compound	symmetry	case	functional	remark	result	observed
WSeO6	P4/mmm	-	PBEsol	-	density of electronic states g(E) within roughly 0.2 eV on either side of the Fermi level 0.464 states/eV per atom	-
ScIn2GaN4	P3m1	at p = 5 GPa	PBE	doubtful	static relative permittivity 12.8	-
WMo7N8	P3m1	-	MACE-MPA-0 (machine-learned potential)	-	lowest optical phonon frequency at Γ (imaginary shown as negative) 50.10 cm-1	-
SnSi5C6	P3m1	(0001) biaxial strain, ε = -3%	PET-OMat-S (machine-learned potential)	-	average volume per atom 10.8 Å³/atom	-
HfNbTi2O8	Pmmm	(001) biaxial strain, ε = +2%	SevenNet-0 (machine-learned potential)	-	energy relative to the unstrained structure 12.66 meV atom⁻¹; mean in-plane stress σ∥ (positive = tensile) 8.486 GPa	-
pyrite-type SnO2	Pa-3	at 8 GPa	optB88-vdW	-	average volume per atom 11.4 Å³/atom	SnO2 (P42/mnm) at ambient pressure: volume 11.91 Å³/atom (diffraction)
zirconium disilicide	Fddd	(001) biaxial strain, ε = -3%	PBEsol	-	average volume per atom 15.4 Å³/atom	unstrained ZrSi2 (Cmcm): volume 16.71 Å³/atom (diffraction)
La2YLuO6	Pm	+3% uniaxial strain along [100]	PBE	doubtful	hole effective mass mh* harmonically averaged over directions 2.610 m0	-
CaVSnO5	C2/c	-	r²SCAN	-	magnetic moment per atom 0.12 Bohr magnetons per atom	-
2H-gallium monoarsenide	-	(10-10) biaxial strain, ε = -1%	GFN1-xTB (tight binding)	without LO-TO splitting	highest phonon wavenumber at q = 0 (without LO–TO splitting) 222 cm-1	GaAs (P63mc): highest zone-centre phonon 267 cm⁻¹ (nanostructure, Raman scattering at room temperature)
YFeSi	P4/nmm	-	PBEsol	-	E_f -0.72 eV atom⁻¹	-
Ti2NbW3Al10	P4mm	-	PET-OMAD-S (machine-learned potential)	-	lowest optical phonon frequency at Γ (imaginary shown as negative) 61.48 cm-1	-
Ga2B2N3As	Pmm2	-	r2SCAN+rVV10	doubtful	hole effective mass mh* harmonically averaged over directions 1.407 m0	-
LiAgN2O4	Cm	-	PBE	-	density 3.303 g/cc; average nearest-neighbor distance ⟨dNN⟩ 1.483 angstrom; a 8.108 angstrom; lattice constant b 3.332 angstrom; cell length c 7.774 angstrom; β angle of the conventional unit cell 98.12 °	-
WAsBr	-	sheet	PBEsol	-	lowest optical phonon frequency at Γ (imaginary shown as negative) 141.6 cm-1	-
elemental cadmium	R-3m	-	PET-MAD-S 1.6 (machine-learned potential)	doubtful: it relaxed to a cell whose proportions differ from the given one's by over 8%	energy with respect to the hexagonal close-packed structure 5.24 meV atom⁻¹	-
HfWO5	Pmn21	+1% biaxial strain in the (010) plane	PBEsol	-	average volume per atom 14.3 Å³/atom	-
lanthanum pyrosilicate	P21/m	+1.5% (001) biaxial strain, out-of-plane dimension fixed	PBEsol	-	computed bandgap 4.84 eV	-
Co2PdSi6	P-3m1	-	PBEsol	-	average volume per atom 13.5 Å³/atom	-
SnS2	Fd-3m	-0.8% uniaxial strain along [111]	PBEsol	-	CBM effective mass 0.39 m0	-
CdZn3Se4	P-43m	-	r2SCAN+D3(BJ)	-	average volume per atom 23.8 Å³/atom	-
gallium monoselenide	-	atomically thin sheet, +4% in-plane biaxial strain	PBEsol	-	energy relative to the unstrained structure 24.90 meV atom⁻¹; average in-plane stress (tensile positive) 3.127 N/m	-
cubic Laves phase Au2Pb	-	(001) biaxial strain, ε = -1%	EAM (force field)	-	lowest optical phonon frequency at Γ (imaginary shown as negative) 44.97 cm-1	-
CuPt	P-6m2	-	PBEsol	-	average volume per atom 13.4 Å³/atom	-
BaPb2Ti3O9	Cmmm	-	PBEsol	doubtful: it includes the strain energy of another functional's geometry	E_f -2.69 eV atom⁻¹	-
Sn2Ge2SSe3	Pm	uniaxial [100] strain of +2.4%	LDA	-	computed minimum direct energy gap 0.821 eV	-
germanium(II) fluoride	Pnma	uniaxial [010] strain of +1.5%	vdW-DF	doubtful	hole effective mass mh* harmonically averaged over directions 6.022 m0	-
Ga4AsPN2	P-42m	-	vdW-DF-cx	-	average volume per atom 16.5 Å³/atom	-
SrCaCd4P4	C2/m	-	r²SCAN	-	hole effective mass mh* harmonically averaged over directions 0.211 m0	-
Ti6BSnSi	P-6	-	PET-OMat-S (machine-learned potential)	-	lowest optical phonon frequency at Γ (imaginary shown as negative) 124.2 cm-1	-
ScZrPt4	F-43m	lattice parameters set to ScZrIr4 values	r²SCAN	-	density of electronic states g(E) within roughly 0.2 eV on either side of the Fermi level 0.652 states/eV per atom	-
WS3	P4/ncc	-	HSE06	-	computed minimum direct energy gap 1.465 eV	-